Computed values

compound & symmetry & case & functional & calculated energy gap [eV] & experiment \\
\hline
Mg$_{4}$NbSO$_{4}$ & I4/m, #87 & - & HSE & 0.00 & - \\
n = 2 Ruddlesden–Popper Sr$_{3}$Ti$_{2}$O$_{7}$ & - & [100], [001] shear strain component = +1.5% & HSE & 3.43 & unstrained Sr3Ti2O7 (I4/mmm): band gap = 3.44 eV (powder, 295 K, diffuse reflectance) \\
Ga$_{2}$AlB$_{2}$N$_{5}$ & Imm2, #44 & - & HISS & 4.95 & - \\
NaInI$_{4}$ & I-4, #82 & - & PBE0 & 4.58 & - \\
AlAsSiSe & P3m1, #156 & -1% uniaxial strain parallel to [11-20] & HISS+SOC & 1.90 & - \\
AlBN2 & P3m1 & +4.5% shear strain between [11-20] and [1-100] & HSEsol & 5.24 & - \\
Cu$_{2}$ZrP$_{2}$ & P-3m1, #164 & +1.5% uniaxial strain parallel to [0001] & MS-PBEl & 0.00 & - \\
YFe$_{2}$P$_{2}$ & I4/mmm, #139 & - & HSE & 0.00 & - \\
CO2 & P42/mnm & at 2 GPa & PBEsol+D3 & 6.56 & - \\
C$_{4}$S$_{6}$ & P2$_{1}$/c, #14 & - & rVV10 & 1.53 & - \\
Mg$_{2}$Cd$_{2}$HgTe$_{5}$ & Imm2, #44 & - & HSE & 1.80 & - \\
AgHg$_{2}$InS$_{4}$ & I-42m, #121 & - & LDA & 0.00 & - \\